* monoclinic silver carbonate, P = 10 GPa: DFT-LDA atomic volume 10.5 Å³/atom; vs experimental value: Ag2CO3 (P21/m) at ambient pressure: volume = 12.57 Å³/atom (diffraction)
* B4AsN3 in P-43m: MACE-MPA-0+D3(BJ) (machine-learned potential) atomic volume 7.7 Å³/atom
* B1 zirconium nitride, under biaxial strain of -1.6% in the (111) plane: r2SCAN meta-GGA atomic volume 11.8 Å³/atom; vs experimental value: unstrained ZrN (Fm-3m): volume = 11.99 Å³/atom (diffraction)
* ottemannite (tin sesquisulfide), uniaxial strain ∥ [010]: +0.5%: PBEsol0 atomic volume 23.3 Å³/atom; vs experimental value: unstrained Sn2S3 (Pnma): volume = 23.34 Å³/atom (diffraction)
* CsGaS2-mC16 in C2/c: r2SCAN meta-GGA atomic volume 31.6 Å³/atom; vs experimental value: volume = 30.83 Å³/atom (diffraction)
* ZrSe₂ (zirconium diselenide) in No. 166: vdW-DF3-opt1 atomic volume 25.6 Å³/atom
* ScPtIn in No. 189: PET-MAD-S 1.6 (machine-learned potential) atomic volume 19.3 Å³/atom
* SrSO₄ (strontium sulfate) in No. 141: PET-OMAD-S (machine-learned potential) atomic volume 13.9 Å³/atom; vs experimental value: SrSO4 (Pnma): volume = 12.83 Å³/atom (diffraction)
* bismuthinite (Bi2S3) in Pnma: r2SCAN+D3(BJ) atomic volume 25.0 Å³/atom; vs experimental value: volume = 25.11 Å³/atom (diffraction)
* ordered KLiSe₀.₅S₀.₅ in No. 74: GGA-PBEsol atomic volume 22.4 Å³/atom
* manganese aluminum boride MAB phase, uniaxial strain ∥ [100]: +2%: HSE06 hybrid DFT atomic volume 8.9 Å³/atom; vs experimental value: unstrained Mn2AlB2 (Cmmm): volume = 9.35 Å³/atom (diffraction)
* ordered Sn₀.₃Si₀.₇ in No. 44: OFR2 atomic volume 23.7 Å³/atom